DFT-PBE predicts that spinel CdCr2Se4 in Fd-3m has an E_form of -0.56 eV/atom.

DFT-PBE predicts that the cesium zirconium telluride Cs2ZrTe3 in No. 63 has a volume of 46.8 Å^3/atom.

DFT-PBE gives the titanium nickel antimonide Ti3Ni4Sb4 in No. 215 a net spin moment of 0.00 Bohr magnetons per atom.

r²SCAN+rVV10 gives RbF in Amm2 a ρ_calc of 4.31 g cm⁻³, an E_compound − E_competing phases of 38 meV/atom and an atomization energy per atom of 3.74 eV/atom. In the lab, RbF (NaCl structure, Fm-3m) shows a cohesive energy of 3.54 eV per atom. In the lab, RbF (rock salt, Fm-3m) shows a density of 3.843 g/cm³ (300 K, X-ray density).

DFT-PBE gives FeSc2S4 in Fd-3m an E_form of -1.42 eV/atom.

DFT-PBE gives cobalt pyrovanadate (Co2V2O7) in No. 12 a volume of 12.1 Å^3/atom. Experiment gives Co2V2O7 (P21/c) a volume of 11.71 Å³/atom (diffraction).

DFT-r2SCAN predicts that SrScAlO4 in Pnma has a volume of 14.1 Å^3/atom.

DFT-PBE gives Ta2VCo2Si3 in Cmc21 a net spin moment of 0.00 Bohr magnetons per atom.

DFT-HSE06 gives Rb2PbO2F2 in Pbam a calculated direct band gap of 2.58 eV.

DFT-r2SCAN gives the cesium erbium antimonide Cs3Er2Sb3 in No. 63 an electronic contribution to the dielectric constant from r2SCAN of 6.43.

r²SCAN+U+rVV10 gives MnNbI6 in P312 a volume of 36.5 Å^3/atom.

DFT-r2SCAN predicts that OsO2 in C2/m has a ρ_calc of 11.68 g cm⁻³, an atomization energy per atom of 5.59 eV/atom and a total DOS at the Fermi energy of 0.292 per eV per atom. In experiments on OsO2 (P42/mnm), the density is 11.37 g/cm³ (single crystal) and the cohesive energy is 5.47 eV per atom (heats of formation).

DFT-PBE gives the chromium cobalt antimonide Cr3CoSb4 in No. 194 a largest site-resolved magnetic moment of 2.71 μB, a saturation magnetization of 0.03 T, an absolute value of the spin polarization at EF of 21 % and an energy of the lowest non-ferromagnetic order relative to the ferromagnetic state of -143 meV per magnetic atom.

r²SCAN+rVV10 predicts that the sodium manganese arsenide NaMnAs in No. 62 has a net spin moment of 0.00 Bohr magnetons per atom.

the learned potential PET-OMATPES, at its own relaxed structure and not DFT's gives CCa2Cr2Ge2 in No. 139 a MLIP-relaxed volume of 17.92 Å^3/atom, a MLIP formation energy (MLIP-relaxed structures) of -0.466 eV/atom and an energy relative to competing phases from a machine-learning potential at its own optimized geometries of 15 meV/atom.

DFT-HSE06 predicts that the potassium tungsten technetium oxide K2WTcO6 in No. 123 has an E_form of -1.95 eV/atom.